Calculated properties

According to r2SCAN meta-GGA, trigonal Al5InAsSb5 (space group P3m1) ((11-20) in-plane biaxial strain of +1.5%) has a mean atomic volume of 30 Å³ per atom.
According to DFT (PBEsol), orthorhombic Li2H4O2BrI (space group Pmm2) (uniaxial [001] strain of -1%) (remark: doubtful: two programs disagree under PBEsol) has a low-frequency dielectric constant of 12.
According to r2SCAN meta-GGA, hexagonal Sn5Sr (space group P6/mmm) has a wavenumber of the lowest-lying optical phonon at the Brillouin zone centre (negative if imaginary) of 43.32 cm^-1.
At the DFT (PBEsol) level, hexagonal GaCuHf4C2 (space group P-6m2) shows a DOS near EF (about ±0.2 eV) of 0.495 states/eV per atom, a VRH shear modulus G of 41.81 GPa, an E_Hill of 114.8 GPa, a c11 of 295.1 GPa, a c12 of 88.34 GPa and a c13 of 92.34 GPa.
According to DFT (PBEsol), SnHg3SeTe3 (space group R3m) has a ρ_calc of 9.168 g/cm3, an average nearest-neighbor distance of 2.951 Å, a cell parameter a of 4.236 Å, a c-axis length of 41.33 Å and a mean distance between the Hg site and its first-shell neighbors of 2.957 Å.
At the r2SCAN meta-GGA level, Pd5Ge (space group R32) shows a calculated band gap of 0.0 eV.
According to r2SCAN+rVV10, monoclinic PtTeBr2 (space group P2_1/m) (same cell size and shape as PtTeCl2) has an average nearest-neighbor distance of 2.571 Å and a mean distance between the Br site and its first-shell neighbors of 2.578 Å.
At the HSE06 hybrid DFT level, W2TaMo3 (space group P4mm) shows a bulk elastic modulus of 290 GPa.
According to HSEsol, Ca2IrCuC (space group P4/mmm) (remark: without LO-TO splitting) has a highest Γ-point phonon frequency of 833 cm^-1.
At the r2SCAN meta-GGA level, hexagonal NiRu5 (space group P-6m2) (uniaxial [1-100] strain of +3.6%) shows a DOS near EF (about ±0.2 eV) of 0.925 states/eV per atom, an energy difference ΔE with respect to the unstrained lattice of 22.21 meV/atom and a uniaxial stress σ (positive in tension) of 14.76 GPa.
At the HSE06 hybrid DFT level, tetragonal FeBa2O2F2 (space group I4/mmm) (same cell size and shape as Sr2FeO2F2) shows a magnetic moment per atom of 0.6 μ_B/atom.
At the r2SCAN meta-GGA level, CeAu2Al (space group Fm-3m) shows a DOS near EF (about ±0.2 eV) of 0.772 states/eV per atom, a near-EF spin polarization of 38.92 % and a largest atomic spin magnetic moment of 0.842 μB.
According to HSE06 hybrid DFT, AlSbO4 (space group P2/c) has a calculated band gap of 4.1 eV.
According to r2SCAN meta-GGA, RuCu3 (space group Pm-3m) has an intrinsic resistivity at 300 K of 22 uOhm cm.
According to DFT (PBEsol), orthorhombic Bi2Li4RbCs (space group Pmm2) has a VRH shear modulus G of 9.82 GPa, an E_Hill of 24.32 GPa, a maximum zone-centre vibrational frequency of the computational cell of 377.7 cm^-1, a Poisson's ratio νH in the Hill approximation of 0.238, a polycrystalline longitudinal sound velocity of 2.553 km/s and an isotropic aggregate VS of 1.497 km/s.
At the r2SCAN meta-GGA level, trigonal P2O2S (space group P-3m1) (remark: without LO-TO splitting) shows a highest Γ-point phonon frequency of 1221 cm^-1.
According to DD-RSH-CAM+SOC, triclinic GaClBr2 (space group P1) (same cell size and shape as InClBr2) has a calculated band gap of 4.8 eV.
At the HSE06 hybrid DFT level, triclinic GaAlZn2Ag2Te6 (space group P1) (remark: without LO-TO splitting) shows a highest Γ-point phonon frequency of 329 cm^-1.
According to r2SCAN meta-GGA, rhombohedral Rb3SbTe3 (space group R3m) (same cell size and shape as Cs3SbTe3) has a wavenumber of the lowest-lying optical phonon at the Brillouin zone centre (negative if imaginary) of 37.26 cm^-1.
According to DFT (PBEsol), trigonal SrLi2O2 (space group P-3m1) has a hole conductivity effective mass (directional harmonic mean) of 1.043 m_0, a VRH shear modulus G of 54.19 GPa, an E_Hill of 133.8 GPa, a c11 of 138.5 GPa and a c12 of 42.96 GPa.
At the GW (G₀W₀@r2SCAN) level, rhombohedral NiPtHf2Ge2 (space group R3m) (same cell size and shape as Ti2PtNiGe2) shows a calculated band gap of 1.3 eV.
According to r2SCAN meta-GGA, NiAs-type MgTe (space group P63/mmc) has a calculated band gap of 1.4 eV. As measured, MgTe (phase not stated) has a band gap of 3.6 eV.
According to r2SCAN meta-GGA, cubic ZnLi2Si (space group F-43m) has a mean atomic volume of 14 Å³ per atom. In experiments on ZnLi2Si (P-3m1), the volume is 16.06 Å³/atom (diffraction).
At the DFT (PBEsol) level, tetragonal In2AuBaGe (space group I4mm) shows a mean atomic volume of 25 Å³ per atom.
At the HSE06 hybrid DFT level, Pd2AgAs (space group Fm-3m) (on the lattice of Pd2AgSb) shows a DOS near EF (about ±0.2 eV) of 0.337 states/eV per atom and a mean carrier speed at the Fermi energy of 8.163 10⁵ m/s.
According to r2SCAN meta-GGA, CaLaAsTe (space group R3m) has a cell parameter a of 4.448 Å, a c-axis length of 21.89 Å, a ρ_calc of 5.069 g/cm3 and an average nearest-neighbor distance of 3.079 Å.
According to r2SCAN meta-GGA, MoW2AlN4 (space group P3m1) has a ρ_calc of 9.949 g/cm3, an average nearest-neighbor distance of 1.922 Å, a cell parameter a of 2.966 Å, a c-axis length of 11.98 Å and a ⟨dNN⟩ (Mo site, 4-fold coordination) of 2.021 Å.
According to optB88-vdW, Au2Ga2S3Se (space group P3m1) (at 3 GPa) has a mean atomic volume of 23 Å³ per atom.
According to MACE-MPA-0 (machine-learned potential), tetragonal AlNiCo2 (space group P4/mmm) (under an applied pressure of 12 GPa) (remark: doubtful: it relaxed to a cell whose proportions differ from the given one's by over 8%; without LO-TO splitting) has a highest Γ-point phonon frequency of 359 cm^-1.
According to HSE06 hybrid DFT, orthorhombic NbTaGe (space group Fmmm) has a mean atomic volume of 17 Å³ per atom.
According to r2SCAN meta-GGA, orthorhombic SnSbSe (space group Pmn2_1) has a ρ_calc of 5.690 g/cm3, an average nearest-neighbor distance of 2.703 Å, a cell parameter a of 4.549 Å, a b lattice parameter of 5.782 Å, a c-axis length of 7.088 Å and a ⟨dNN⟩ (Sn site, 6-fold coordination) of 3.011 Å.
According to HSE06 hybrid DFT, orthorhombic CuCr5 (space group Cmmm) (remark: doubtful: the reference from which the result counts may be unsound) has a formation energy per atom of 1.2 eV/atom.